Task: estimate the r²SCAN result for La4NiOs7 (R-3m).
Answer: volume 18.9 Å³/atom

Task: estimate the r2SCAN+rVV10 result for BiTeI (F-43m).
Answer: bulk modulus 17 GPa
In experiments on BiTeI (P3m1), the bulk modulus is 20.5 GPa (third-order Birch-Murnaghan fit).

Q: What does r²SCAN give for hexagonal Ni2Si?
A: The spin polarisation of the current, negative for the minority spin is 0.00 %, the lowest plasma frequency of any direction is 4.58 eV, the highest plasma frequency of any direction is 5.87 eV, the resistivity times mean free path is 8.3 10⁻¹⁶ Ω m², the resistivity times mean free path, along the best axis is 7.5 10⁻¹⁶ Ω m² and the resistivity times mean free path, along the worst axis is 10.5 10⁻¹⁶ Ω m².

Q: What does r2SCAN+rVV10 give for ScSbS3 (R3m)?
A: The density is 3.85 g/cm³, the energy above competing phases is 79 meV/atom and the cohesive energy is 4.44 eV/atom.

Task: estimate the r²SCAN result for LuZrHgTl5 (P4/mmm).
Answer: net moment 0.00 μB/atom

Task: estimate the PBEsol result for CaLa2Si2S2 (R-3m).
Answer: phonon-limited resistivity at 300 K 31.4 μΩ cm

Task: estimate the r²SCAN result for NiSb2 (Pnnm).
Answer: bulk modulus 96 GPa

Task: estimate the r2SCAN+rVV10 result for Rb4Bi4O11F (I4/mmm).
Answer: net moment 0.00 μB/atom

Task: estimate the r2SCAN+U result for Lu2Cu2O5 (Pna2_1).
Answer: largest atomic moment 0.67 μB, magnetisation 0.00 T and lead of parallel spins over the best other order -1 meV per magnetic atom

Task: estimate the r²SCAN result for S (P3_221).
Answer: distance of the first peak above the first inflection 0.5 eV

Q: What does r²SCAN give for the (10-14) surface of CaZrN2 (R-3m)?
A: The surface energy is 1.06 J/m2.

Task: estimate the r²SCAN result for a (2 1 0)-oriented Zn11Pb surface (I4_1/amd).
Answer: surface energy 0.70 J/m2

Task: estimate the r²SCAN result for MgHf2N3 (P-3m1).
Answer: volume 11.3 Å³/atom

Task: estimate the r2SCAN with the coupling to phonons result for Ba3O2 (P4/nmm) (spin-orbit: if heavy).
Answer: Sommerfeld coefficient γ in r2SCAN, with any correction for spin-orbit coupling 7.50 mJ/(mol K²)

Q: What does r2SCAN+D4 give for SiAs (R3m)?
A: The shear modulus is 26 GPa and the Young's modulus is 64 GPa.

Q: What does Boltzmann equation in r2SCAN give for CuZn2GaS4 (I-4) (temperature: 300)?
A: The mean lattice thermal conductivity in r2SCAN at 300 K is 15.6 W/(m K), the lattice thermal conductivity in its worst direction at 300 K by the Boltzmann equation in r2SCAN is 15.53 W/(m K), the ratio of the best direction's lattice thermal conductivity to the worst's at 300 K by the Boltzmann equation in r2SCAN is 1.02, the mean width of the phonons, as a share of their frequency, at 300 K by the Boltzmann equation in r2SCAN is 2.12 % and the share of the lattice thermal conductivity that is tunnelling between modes at 300 K by the Boltzmann equation in r2SCAN is 1.01 %.

Q: What does r²SCAN give for Hf3C2N (Immm)?
A: The density is 13.01 g/cm³, the energy above competing phases is -7 meV/atom, the cohesive energy is 7.95 eV/atom and the states at Fermi level is 0.17 per eV per atom.

Q: What does r²SCAN give for Ti3B2C2 (R-3m)?
A: The volume is 9.5 Å³/atom.

Task: estimate the r²SCAN result for TlScSe2 (R-3m).
Answer: net moment 0.00 μB/atom

Q: What does r²SCAN give for Hf4CN3 (Pm-3m)?
A: The density is 13.50 g/cm³, the energy above competing phases is 13 meV/atom, the cohesive energy is 7.66 eV/atom and the states at Fermi level is 0.26 per eV per atom.

Task: estimate the r2SCAN+U result for Mn7FeNO17 (P1).
Answer: largest atomic moment 3.89 μB, magnetisation 0.00 T and lead of parallel spins over the best other order -27 meV per magnetic atom

Task: estimate the DD-RSH-CAM with spin-orbit coupling result for Zn2AlAsSe2 (Cmc2_1).
Answer: calculated excess of the least direct gap over the band gap by DD-RSH-CAM 0.00 eV

Task: estimate the r²SCAN result for Be6Si4CO12 (I-43m).
Answer: volume 8.9 Å³/atom

Task: estimate the HSE06 result for Hg2AuPO4 (Pbam).
Answer: calculated least direct gap 2.03 eV and calculated band gap with spin-orbit coupling 2.03 eV

Q: What does r2SCAN+rVV10 give for InAlP2 (I-42d) (temperature: 300)?
A: The lattice thermal conductivity in its best direction at 300 K by the Boltzmann equation in r2SCAN is 28.88 W/(m K), the mean lattice thermal conductivity with one isotope of each element at 300 K by the Boltzmann equation in r2SCAN is 28.63 W/(m K), the share of the heat-carrying phonons' scattering that is by four-phonon collisions at 300 K by the Boltzmann equation in r2SCAN is 8.3 %, the free path beyond which half of the heat is carried at 300 K by the Boltzmann equation in r2SCAN is 870.0 nm, the lattice thermal conductivity along a at 300 K by the Boltzmann equation in r2SCAN is 28.88 W/(m K) and the lattice thermal conductivity along b at 300 K by the Boltzmann equation in r2SCAN is 28.88 W/(m K).

Task: estimate the r²SCAN result for GaGeO3 (P-31m).
Answer: density 5.02 g/cm³, energy above competing phases 59 meV/atom and cohesive energy 4.85 eV/atom

Task: estimate the r²SCAN result for IrO3 (R-3c).
Answer: volume 10.6 Å³/atom

Task: estimate the r²SCAN result for a (2 1 0)-oriented TaMn surface (Pm-3m) (nonmagnetic calculation).
Answer: surface energy 3.68 J/m2

Task: estimate the phonons at Γ and the response to a field (r2SCAN) result for delafossite CuRhO2 (R-3m) (temperature: 600, bands: hse06, carriers: holes, doping: 21).
Answer: static permittivity, as AMSET was given it 11.3 and polar phonon's effective energy 76 meV

Task: estimate the r²SCAN result for NaSc2Te4 (P2/m).
Answer: density 4.65 g/cm³, energy above competing phases 66 meV/atom, cohesive energy 3.85 eV/atom and states at Fermi level 0.37 per eV per atom

Task: estimate the perturbation theory (r2SCAN) result for ZnGaON (Pmc2_1).
Answer: electronic permittivity, as AMSET was given it 5.1

Q: What does PBEsol give for AlAs?
A: The shear modulus is 40 GPa and the Young's modulus is 101 GPa.
When it is measured, the shear modulus is 42.4 GPa and the Young's modulus is 116 GPa.